- alpha-iron disilicide: MACE-MPA-0 (machine-learned potential) average volume per atom 12.6 A^3/atom; vs experiment: volume 12.88 Å³/atom (diffraction)
- CSnTi2 MAX phase: WC density of electronic states g(E) within roughly 0.2 eV on either side of the Fermi level 0.458 states/eV per atom
- monoclinic MoSeTe3W (Pm): optB88-vdW average volume per atom 26.1 A^3/atom
- Zr5Te2Se2 (C2/m), +2% biaxial strain in the (100) plane: MACE-MPA-0 (machine-learned potential) average volume per atom 24.5 A^3/atom
- MgSn5O6 (P4mm), +2.4% biaxial strain in the (001) plane: revPBE+D3 electron effective mass 0.34 m_e
- cubic scandium nitride: LAK average volume per atom 11.6 A^3/atom; vs experiment: volume 10.94 Å³/atom (diffraction)
- orthorhombic Nd6Ni2Sn (Immm): DFT (PBE) average volume per atom 28.1 A^3/atom
- Sr2HfTiO6 (Amm2), -1.5% biaxial strain in the (001) plane: GLLB-SC (remark: doubtful) electron effective mass 2.40 m_e
- trigonal ordered Ge0.25Si0.75 (P3m1), -1.6% [0001] uniaxial strain: GW (G0W0 from PBE) calculated Eg^dir 1.061 eV
- monoclinic CO2 (carbon dioxide) (C2/c): DFT-LDA average volume per atom 7.4 A^3/atom; vs experiment: CO2 (Pa-3): volume 14.82 Å³/atom (150 K, diffraction)
- hexagonal C2NbSi (P63mc): DFT (PBE) average volume per atom 12.4 A^3/atom
- tetragonal HfO8Sn3 (I-42m), lattice fixed to that of HfZr3O8: DFT (PBEsol) calculated Eg^dir 2.008 eV
- orthorhombic FeSSe (Pmn21): DFT (PBE) minimum optical phonon frequency ω_min at the Γ point (imaginary modes negative) 150.0 cm⁻¹
- fcc titanium: DFT (PBE) density of electronic states g(E) within roughly 0.2 eV on either side of the Fermi level 1.718 states/eV per atom, Fermi velocity averaged over the Fermi surface 3.392 10⁵ m/s
- rhombohedral CdO3Zn2 (R3), at 5 GPa: LAK average volume per atom 13.3 A^3/atom
- orthorhombic O2PbSTi (Amm2), at 8 GPa: revTPSS average volume per atom 14.6 A^3/atom
- orthorhombic MgO2Sn (Imma), -1.2% [010] uniaxial strain: r2SCAN+D3(BJ) energy difference ΔE with respect to the unstrained lattice 1.653 meV per atom, stress along the uniaxial loading direction (positive for tension) -2.703 GPa
- orthorhombic ordered W0.5Mo0.5O3 (Cmm2): PET-OMAD-S (machine-learned potential) minimum optical phonon frequency ω_min at the Γ point (imaginary modes negative) -55.61 cm⁻¹
- tetragonal Al2LaO6Y (I-42m): SevenNet-0 (machine-learned potential) minimum optical phonon frequency ω_min at the Γ point (imaginary modes negative) -117.1 cm⁻¹
- orthorhombic F2H2SrZn (Cmmm): DFT (PBE) (remark: doubtful: it includes the strain energy of another functional's geometry) formation energy -1.48 eV/atom
- 2H-silicon carbide (P63mc), input structure: wurtzite (B4): DFT-LDA (remark: doubtful: it includes the strain energy of another functional's geometry) relative energy vs. the Pmma polymorph -752.4 meV per atom
- LaPb2TaO6 (C2/m), -2.4% biaxial strain in the (001) plane: DFT (PBEsol) hole effective mass (harmonic mean over directions) 0.837 m_e, energy difference ΔE with respect to the unstrained lattice 8.605 meV per atom, average in-plane stress (σxx + σyy)/2 (tensile > 0) -3.763 GPa
- orthorhombic BaCa2O7V2 (Cmcm): r2SCAN meta-GGA largest on-site spin moment 0.910 μB
- La2PbSnO6 (P4/mmm): r2SCAN meta-GGA average volume per atom 15.4 A^3/atom
- monoclinic N6Nb3Ti2V (Cm), -1% equibiaxial strain in (001): DFT (PBE) density of electronic states g(E) within roughly 0.4 eV on either side of the Fermi level 0.462 states/eV per atom, energy difference ΔE with respect to the unstrained lattice 3.670 meV per atom, average in-plane stress (σxx + σyy)/2 (tensile > 0) -5.892 GPa
- Hf2ZrC3 (I4/mmm), on the lattice of Hf2TiC3: DFT (PBEsol) minimum optical phonon frequency ω_min at the Γ point (imaginary modes negative) 146.5 cm⁻¹
- cubic AuSn2 (Fm-3m), lattice fixed to that of AuAl2: PET-MAD-S 1.6 (machine-learned potential) minimum optical phonon frequency ω_min at the Γ point (imaginary modes negative) 200.4 cm⁻¹
- hexagonal BiCu (P63/mmc), +3.6% [1-100] uniaxial strain, lateral dimensions fixed: DFT (PBEsol) density of electronic states g(E) within roughly 0.2 eV on either side of the Fermi level 0.417 states/eV per atom, Fermi velocity averaged over the Fermi surface 8.476 10⁵ m/s, energy difference ΔE with respect to the unstrained lattice 8.935 meV per atom, stress along the uniaxial loading direction (positive for tension) 3.962 GPa
- orthorhombic ordered Si0.5Ge0.5 (Amm2), +1.2% equibiaxial strain in (100): PET-MAD-S 1.6 (machine-learned potential) average volume per atom 21.8 A^3/atom
- PbGeCO6 (P2), at 2.5 GPa: DFT (PBE) average volume per atom 13.7 A^3/atom
- monoclinic PdPtSi2 (P21/m), -2% equibiaxial strain in (001): MACE-MPA-0 (machine-learned potential) average volume per atom 14.7 A^3/atom
- tetragonal Al4CoNi2Pt (I4/mmm), -1% equibiaxial strain in (001): DFT (PBE) lattice parameter a 5.875 Å, unit-cell parameter c 5.896 Å, density ρ 7.824 g cm⁻³, mean distance to the closest neighbouring atom 2.547 Å, minimum distance from Co to its nearest neighbors 2.547 Å, longest center-to-vertex distance in the Co coordination polyhedron 2.547 Å